alpha-SrCr2O4
functional: r²SCAN+U
largest atomic magnetic moment: 2.43 Bohr magnetons
volume magnetization μ_0M: 0.00 T
E(lowest non-FM order) − E(FM): -30 meV per magnetic atom

MoMnP (P-62m, No. 189)
functional: r²SCAN
largest atomic magnetic moment: 2.53 Bohr magnetons

PbFe4O2F10 (Amm2)
functional: r²SCAN+U
largest atomic magnetic moment: 3.94 Bohr magnetons
volume magnetization μ_0M: 0.00 T
E(lowest non-FM order) − E(FM): -198 meV per magnetic atom

Li4Fe3O8 (C2, No. 5)
functional: r²SCAN+U
largest atomic magnetic moment: 3.85 Bohr magnetons
volume magnetization μ_0M: 0.00 T

Mn2V4O13 (C2/m, No. 12)
functional: r²SCAN+U+rVV10
largest atomic magnetic moment: 3.19 Bohr magnetons
volume magnetization μ_0M: 0.00 T
E(lowest non-FM order) − E(FM): -2 meV per magnetic atom

NaCrBr3 (P21/c, No. 14)
functional: r²SCAN+rVV10
largest atomic magnetic moment: 3.61 Bohr magnetons
volume magnetization μ_0M: 0.37 T
E(lowest non-FM order) − E(FM): 6.4 meV per magnetic atom

Cs3Fe4S6 (C2/m)
functional: r²SCAN
largest atomic magnetic moment: 3.38 Bohr magnetons
volume magnetization μ_0M: 0.00 T
E(lowest non-FM order) − E(FM): -199 meV per magnetic atom

Cr2VS4 (Cm)
functional: r²SCAN
largest atomic magnetic moment: 2.59 Bohr magnetons
volume magnetization μ_0M: 0.00 T

Cs5GdTe4 (P-4m2, No. 115)
functional: GGA-PBE
largest atomic magnetic moment: 6.96 Bohr magnetons
volume magnetization μ_0M: 0.13 T
E(lowest non-FM order) − E(FM): 0.0 meV per magnetic atom

CoNi2Cu (P4/mmm, No. 123)
functional: r²SCAN
largest atomic magnetic moment: 2.03 Bohr magnetons
volume magnetization μ_0M: 0.84 T
magnitude of the spin polarisation of the Fermi-level density of states: 61 %
E(lowest non-FM order) − E(FM): 7 meV per magnetic atom

NaNi2GeO6 (Cmcm, No. 63)
functional: r²SCAN+rVV10
remark: the magnetic order is undecided
largest atomic magnetic moment: 0.48 Bohr magnetons
volume magnetization μ_0M: 0.00 T
magnitude of the spin polarisation of the Fermi-level density of states: 0.0 %
E(lowest non-FM order) − E(FM): 0.0 meV per magnetic atom

Li2FeCl5 (C2/c)
functional: r²SCAN+U
largest atomic magnetic moment: 4.05 Bohr magnetons
volume magnetization μ_0M: 0.00 T
E(lowest non-FM order) − E(FM): -23 meV per magnetic atom

Ce2RuAl3 (R-3m, No. 166)
functional: GGA-PBE
largest atomic magnetic moment: 0.30 Bohr magnetons
volume magnetization μ_0M: 0.06 T
magnitude of the spin polarisation of the Fermi-level density of states: 39 %
E(lowest non-FM order) − E(FM): 1 meV per magnetic atom

Ca3EuO4 (P4/mmm, No. 123)
functional: r²SCAN
largest atomic magnetic moment: 6.58 Bohr magnetons
volume magnetization μ_0M: 0.71 T
magnitude of the spin polarisation of the Fermi-level density of states: 93 %
E(lowest non-FM order) − E(FM): 1 meV per magnetic atom

barium monoferrite (P21, No. 4)
functional: r²SCAN+U
largest atomic magnetic moment: 3.69 Bohr magnetons
volume magnetization μ_0M: 0.00 T
E(lowest non-FM order) − E(FM): -310 meV per magnetic atom
observed: BaFe2O4 (gamma, stuffed tridymite, orthorhombic Cmc2_1, Cmc21): ordered moment 3.74 μB (for Fe, 300 K, neutron powder diffraction)

Cs2CoO2 (C2/c, No. 15)
functional: r²SCAN
largest atomic magnetic moment: 2.17 Bohr magnetons
volume magnetization μ_0M: 0.00 T
E(lowest non-FM order) − E(FM): -144 meV per magnetic atom

Na2NiTiO4 (P2/m)
functional: r²SCAN+U
largest atomic magnetic moment: 1.68 Bohr magnetons
volume magnetization μ_0M: 0.00 T
E(lowest non-FM order) − E(FM): -4 meV per magnetic atom

EuAlH5 (Immm, No. 71)
functional: r²SCAN
largest atomic magnetic moment: 6.74 Bohr magnetons
volume magnetization μ_0M: 1.17 T
E(lowest non-FM order) − E(FM): 4 meV per magnetic atom

Sm2CuFeO6 (P21/c)
functional: HSE
remark: 4f moments left out
largest atomic magnetic moment: 3.88 Bohr magnetons
volume magnetization μ_0M: 0.31 T

NiMnCr2O6 (R3)
functional: r²SCAN
remark: the magnetic order is undecided
largest atomic magnetic moment: 2.65 Bohr magnetons
volume magnetization μ_0M: 0.00 T
E(lowest non-FM order) − E(FM): -55 meV per magnetic atom

Ce2FeSb4 (P-4m2, No. 115)
functional: r²SCAN
largest atomic magnetic moment: 2.81 Bohr magnetons
volume magnetization μ_0M: 0.00 T
magnitude of the spin polarisation of the Fermi-level density of states: 0.0 %
E(lowest non-FM order) − E(FM): -79 meV per magnetic atom

CoMnI (F-43m)
functional: r²SCAN+rVV10
largest atomic magnetic moment: 3.80 Bohr magnetons
volume magnetization μ_0M: 1.13 T
magnitude of the spin polarisation of the Fermi-level density of states: 76 %
E(lowest non-FM order) − E(FM): 84 meV per magnetic atom

Co2MnSn (Fm-3m)
functional: r²SCAN
largest atomic magnetic moment: 3.40 Bohr magnetons
volume magnetization μ_0M: 1.15 T
magnitude of the spin polarisation of the Fermi-level density of states: 29 %
E(lowest non-FM order) − E(FM): 103 meV per magnetic atom
observed: ordered moment 4 μB (L2_1, for Mn); Co2MnSn (Fm-3m): saturation magnetisation 0.993 T (298 K, effective magnetisation, includes small anisotropy contribution; 100 nm film, ferromagnetic resonance)

Sc4O (Pm-3m, No. 221)
functional: GGA-PBE
largest atomic magnetic moment: 0.32 Bohr magnetons
volume magnetization μ_0M: 0.20 T
magnitude of the spin polarisation of the Fermi-level density of states: 6 %
E(lowest non-FM order) − E(FM): 1 meV per magnetic atom

Rb2VCl6 (I4/mmm, No. 139)
functional: r²SCAN+U+rVV10
remark: the magnetic order is undecided
largest atomic magnetic moment: 0.97 Bohr magnetons
volume magnetization μ_0M: 0.05 T
E(lowest non-FM order) − E(FM): 0.0 meV per magnetic atom

NiCoAlO4 (P4122, No. 91)
functional: r²SCAN+U
largest atomic magnetic moment: 1.69 Bohr magnetons
volume magnetization μ_0M: 0.00 T
E(lowest non-FM order) − E(FM): -3 meV per magnetic atom

ScFe6Ga6 (P6/mmm, No. 191)
functional: r²SCAN
remark: the magnetic order is undecided
largest atomic magnetic moment: 2.44 Bohr magnetons
volume magnetization μ_0M: 0.00 T
magnitude of the spin polarisation of the Fermi-level density of states: 0.0 %
E(lowest non-FM order) − E(FM): -1.1 meV per magnetic atom

YMgFe2Co2 (Imm2, No. 44)
functional: r²SCAN
largest atomic magnetic moment: 2.72 Bohr magnetons
volume magnetization μ_0M: 0.95 T
magnitude of the spin polarisation of the Fermi-level density of states: 50 %
E(lowest non-FM order) − E(FM): 123 meV per magnetic atom

B2 HfCo
functional: r²SCAN
largest atomic magnetic moment: 1.44 Bohr magnetons
volume magnetization μ_0M: 0.35 T
magnitude of the spin polarisation of the Fermi-level density of states: 63 %

NaGdTe2 (R-3m, No. 166)
functional: r²SCAN
largest atomic magnetic moment: 7.03 Bohr magnetons
volume magnetization μ_0M: 0.00 T
E(lowest non-FM order) − E(FM): -1 meV per magnetic atom

LiMgFeF6 (P312, No. 149)
functional: r²SCAN+U
largest atomic magnetic moment: 4.09 Bohr magnetons
volume magnetization μ_0M: 0.00 T
E(lowest non-FM order) − E(FM): -1 meV per magnetic atom

FeRhO3 (R3m, No. 160)
functional: r²SCAN+U
largest atomic magnetic moment: 3.72 Bohr magnetons
volume magnetization μ_0M: 0.00 T
E(lowest non-FM order) − E(FM): -263 meV per magnetic atom